BEEF-vdW run on monoclinic CaNb2O6 [C2/m], (001) biaxial strain, ε = +1% finished: atomic volume = 14.5 Å3/atom [observed: unstrained CaNb2O6 (Pbcn): volume = 12.41 Å³/atom (diffraction)]
DFT-HSE06 run on tetragonal TaTiSi [I4/mmm] finished: atomic volume = 15.5 Å3/atom
DFT-PBEsol run on rhombohedral ordered Sn0.25Si0.25Ge0.5 [R3m], (0001) biaxial strain, ε = -3% finished: atomic volume = 23.6 Å3/atom
DFT-PBEsol run on orthorhombic CdZn2SeTe2 [Imm2] finished: atomic volume = 27.9 Å3/atom
PET-OMAD-S (machine-learned potential) run on tetragonal ZnHgAl [P4/nmm] finished: atomic volume = 18.3 Å3/atom
DFT-r2SCAN run on orthorhombic Y2ScNiCu2Al3 [Amm2] finished: atomic volume = 18.0 Å3/atom
AM05 run on tetragonal V3Sn [P4/mmm] finished: atomic volume = 14.8 Å3/atom [observed: V3Sn (Pm-3n): volume = 15.35 Å³/atom (diffraction)]
BLYP run on orthorhombic Sb3Al2P3As2 [Imm2] finished: atomic volume = 28.6 Å3/atom
DFT-PBEsol run on Sc3Tl2InSe6 [C2/m] finished: atomic volume = 24.7 Å3/atom
DFT-PBEsol run on tetragonal AgAu5Ga2 [I4/mmm] finished: atomic volume = 16.8 Å3/atom
HSEsol run on orthorhombic CoPt [Pmma] finished: atomic volume = 13.7 Å3/atom [observed: CoPt (P4/mmm): volume = 13.34 Å³/atom (diffraction)]
PET-OMat-S (machine-learned potential) run on Pd3Pt2AuIn6 [Immm] finished: atomic volume = 18.6 Å3/atom
DFT-r2SCAN run on CsSbO2 [C2/c] finished: atomic volume = 24.1 Å3/atom
DFT (LDA) run on monoclinic CsI2 [C2/m] finished: atomic volume = 48.3 Å3/atom
PBEsol+D3 run on LuAl2Si2 [P-3m1] finished: atomic volume = 18.6 Å3/atom
AM05 run on rhombohedral BaAg4As2 [R-3m] finished: atomic volume = 21.5 Å3/atom
DFT-r2SCAN run on monoclinic Nb2WMoC4 [Cm] finished: atomic volume = 11.0 Å3/atom
DFT-r2SCAN run on rhombohedral ordered Sr0.5Ca0.5Br [R-3m], uniaxially strained by -1.5% along [1-100] finished: atomic volume = 40.1 Å3/atom
PET-MAD-S 1.6 (machine-learned potential) run on orthorhombic KO2Cl [Cmcm] finished: atomic volume = 17.7 Å3/atom [observed: volume = 18.07 Å³/atom (293 K, diffraction)]
DFT-PBEsol run on orthorhombic Au6CdAg [Cmmm] finished: atomic volume = 17.2 Å3/atom
DFT-r2SCAN run on K2Ba2BiSb [P-4m2] finished: atomic volume = 47.8 Å3/atom
MACE-MPA-0 (machine-learned potential) run on monoclinic ordered Sr0.25Ca0.75Ge [Cm] finished: atomic volume = 26.1 Å3/atom
EAM (force field) run on Fe2Co [P-3m1], +1.5% biaxial strain in the (0001) plane finished: atomic volume = 11.7 Å3/atom
PET-OMAD-S (machine-learned potential) run on cubic RbK2Bi [Fm-3m] finished: atomic volume = 40.0 Å3/atom
WC run on monoclinic Au3Ag2 [C2/m], at a pressure of 4 GPa finished: atomic volume = 16.8 Å3/atom
DFT-PBEsol run on Y3GeTeSe [C2] finished: atomic volume = 25.4 Å3/atom
DFT-HSE06 run on monoclinic InGa2BSb4 [Pm], (001) biaxial strain, ε = +2% finished: atomic volume = 28.2 Å3/atom
r2SCANh+SOC run on tetragonal In2Ga2AlAs5 [I-4m2], (001) biaxial strain, ε = +1.6% finished: atomic volume = 25.2 Å3/atom
DFT-HSE06 run on rhombohedral ordered Sn0.875Si0.125 [R3m], (11-20) biaxial strain, ε = +1.5% finished: atomic volume = 33.8 Å3/atom
r2SCAN+D3(BJ)+SOC run on tetragonal Zr6WPt [I4/mmm] finished: atomic volume = 20.3 Å3/atom
DFT-r2SCAN run on TiWPtAl3 [Amm2] finished: atomic volume = 15.0 Å3/atom
OFR2 run on Lu2AsBi [R-3m], -1.2% biaxial strain in the (0001) plane finished: atomic volume = 25.1 Å3/atom